* CsCl-type RbBr in Pm-3m, +2.25% uniaxial strain along [110], other dimensions held: SevenNet-l3i5+D3(BJ) (machine-learned potential) (remark: without LO-TO splitting) highest Γ-point phonon frequency 75 cm⁻¹ [measured: RbBr (Fm-3m): highest zone-centre phonon = 88 cm⁻¹ (film, far-infrared transmission)]
* α-SnPbF4 in P4/nmm, #129: LDA (VWN) computed bandgap 3.23 eV [measured: SnPbF4 (fluorite, Fm-3m): band gap = 3.5 eV (quenched to room temperature)]
* WMoO6 in Pm, +2.4% uniaxial strain along [010]: PBE0@PBE computed direct band gap 4.347 eV
* CoWP in Pnma, +1.2% biaxial strain in the (001) plane: PBE volume 12.4 Å³/atom
* Cr4Ti2Si5 in Ibam: PBE volume 12.7 Å³/atom
* NbSr2InO6 in P4/mmm, #123: HSE06@PBE computed bandgap 1.96 eV
* ordered Sr0.5Ca0.5TiO3 in P4mm, #99, under biaxial strain of +3.6% in the (001) plane: rigid-ion Morse (force field) volume 12.2 Å³/atom
* ordered Sn0.5Ge0.5S2, isolated sheet: WC ionization potential (IP) 6.88 eV
* AuNaCs2Cl6 in I4/mmm, #139: PBE+D3(BJ) volume 30.7 Å³/atom
* ordered Hf0.75Zr0.25O2 in P-43m, #215: LDA formation energy from the elements -3.86 eV per atom
* W10GeSi5 in Fmm2, +3.6% uniaxial strain along [010], other dimensions held: PBEsol average DOS within approximately ±0.4 eV of the Fermi level 0.579 states/eV per atom, strain energy per atom 25.92 meV atom⁻¹, longitudinal stress in uniaxial tension (+) or compression (−) 15.44 GPa
* hexagonal-diamond Ge in P63/mmc, +1.5% biaxial strain in the (0001) plane: Tersoff (force field) volume 23.2 Å³/atom [measured: unstrained Ge (Fd-3m): volume = 22.63 Å³/atom (298 K, diffraction)]
* beta-Si3N4 in P63/m: r2SCAN (remark: without LO-TO splitting) highest Γ-point phonon frequency 1069 cm⁻¹ [measured: highest zone-centre phonon = 1047 cm⁻¹ (Raman)]
* hexagonal close-packed Pd: PBEsol cell parameter a 2.718 Å, lattice parameter c 4.562 Å, ρ_calc 12.11 g/cc, avg. NN distance r_NN 2.718 Å, shortest distance between palladium and a neighbouring atom 2.718 Å [measured: Pd (Fm-3m): density = 11.9 g/cm³ (native mineral)]
* PtCo4Fe5 in P4/mmm, #123: PET-OMat-S (machine-learned potential) volume 12.0 Å³/atom
* rock-salt SnSe in Fm-3m, #225: PBEsol Voigt–Reuss–Hill shear modulus 32.50 GPa, polycrystalline Young's modulus (Hill) 81.74 GPa, c11 147.4 GPa, c12 10.59 GPa, c44 18.73 GPa, polycrystalline Poisson's ratio ν (Hill average) 0.258 [measured: SnSe (Pnma): Young's modulus = 26.4 GPa (ultrasonic pulse echo); SnSe (α, Pnma): shear modulus = 16 GPa, Poisson's ratio = 0.22]